Calculated properties

Au4N3Br2Cl (C2), -3% uniaxial strain along [100] | rev-vdW-DF2 | density of states N(E) averaged over approximately EF ± 0.2 eV 0.192 states/eV per atom
Hf2Si3C5 (R3m) | SCAN | average electron effective mass 0.75 m0
Rb2PdCl4 (P4/mmm) | DFT-PBE | enthalpy of formation -1.44 eV per atom
ZrPtS4 (P2/m), -2% biaxial strain in the (100) plane | rev-vdW-DF2 | directionally averaged hole effective mass (harmonic mean) 0.559 m0 | elastic strain energy 7.714 meV/atom | average in-plane stress (tensile positive) -3.098 GPa
TiSnSe2Te2, 2D form, on the lattice of HfSnSe2Te2 | DFT-PBEsol | density of states N(E) averaged over approximately EF ± 0.2 eV 0.334 states/eV per atom
CdPbP2 (R3m) | DFT-PBEsol | calculated density 5.986 g/cm3 | nearest-neighbor distance averaged over all atoms 2.545 Å | a-axis length 4.233 Å | cell length c 20.47 Å | average of the 4 shortest interatomic distances from the Pb site 2.651 Å
Mn3Co6Ga2Sb (P-3m1) | DFT (r2SCAN) (remark: doubtful: it includes the strain energy of another functional's geometry) | enthalpy of formation -0.24 eV per atom
CoAg (P-6m2), -2% biaxial strain in the (11-20) plane | MACE-MPA-0 (machine-learned potential) | elastic strain energy 6.768 meV/atom | average in-plane stress (tensile positive) -3.600 GPa
ordered InP0.5Sb0.5 (P3m1) | PBEsol+D3(BJ) (remark: doubtful: it includes the strain energy of another functional's geometry) | enthalpy of formation -0.02 eV per atom
Cu2O (Pn-3m) | DFT-PBEsol | average volume per atom 12.6 A^3/atom [experimental value: volume 12.96 Å³/atom (diffraction)]
HfCo4Al8 (I4/mmm), +1.5% biaxial strain in the (110) plane | MACE-MPA-0 (machine-learned potential) | average volume per atom 14.0 A^3/atom
Tb3Eu2In3 (P63/mcm) | PBE+U | a-axis length 9.524 Å | cell length c 6.344 Å
Tl2Te5 (I4/m) | r²SCAN+D4 | minimum optical phonon frequency ω_min at the Γ point (imaginary modes negative) 24.44 cm-1
ordered NaTa0.5Nb0.5O3 (P4/m) | DFT-PBE | bulk elastic modulus 135 GPa
ordered Cd0.5Zn0.5Se (P-4m2) | hybrid DFT (HSE06) | calculated bandgap energy 1.38 eV [experimental value: Cd0.5Zn0.5Se (alloy, F-43m): band gap 2.1 eV (experimental value quoted from Adachi's 2009 compilation)]
ordered IrNiSi0.5Ge1.5 (Pm), at 8 GPa | DFT-PBEsol | a-axis length 5.397 Å | lattice constant b 3.370 Å | cell length c 5.898 Å | calculated density 11.58 g/cm3 | nearest-neighbor distance averaged over all atoms 2.347 Å | shortest Ge–neighbor distance in the first coordination shell 2.339 Å
Al6PAs5 (P3m1) | DFT-PBEsol | speed of sound (shear waves, polycrystal) 3.407 km/s | elastic-constant Debye temperature TD 399.8 K
ordered Ta0.5Nb0.5Bi (Imm2) | PET-OMAD-S (machine-learned potential) | average volume per atom 22.4 A^3/atom
HgCd2S2Se (P3m1), -1.6% biaxial strain in the (0001) plane | DFT-PBEsol | strain component in the direction normal to (0001) 1.480 %
Ba2NbSnO6 (P4/mmm) | DFT-PBEsol | enthalpy of formation -2.63 eV per atom
RbYCdN2 (P222), +2.4% biaxial strain in the (100) plane | PBE0@PBE | calculated bandgap energy 1.65 eV
CdZn5S3Te3 (P3m1) | PET-OMAD-S (machine-learned potential) | bulk elastic modulus 55 GPa
rock-salt TaC (Fm-3m) | DFT-PBEsol | a-axis length 4.439 Å | calculated density 14.65 g/cm3 | nearest-neighbor distance averaged over all atoms 2.220 Å [experimental value: a = 4.453 Å (polycrystal, X-ray diffraction), density 14.4 g/cm³ (face-centred cubic, theoretical density)]
TiTa2IrCo8 (Cm), +2% biaxial strain in the (001) plane | DFT-PBE | density of states N(E) averaged over approximately EF ± 0.4 eV 1.196 states/eV per atom | elastic strain energy 14.98 meV/atom | average in-plane stress (tensile positive) 9.524 GPa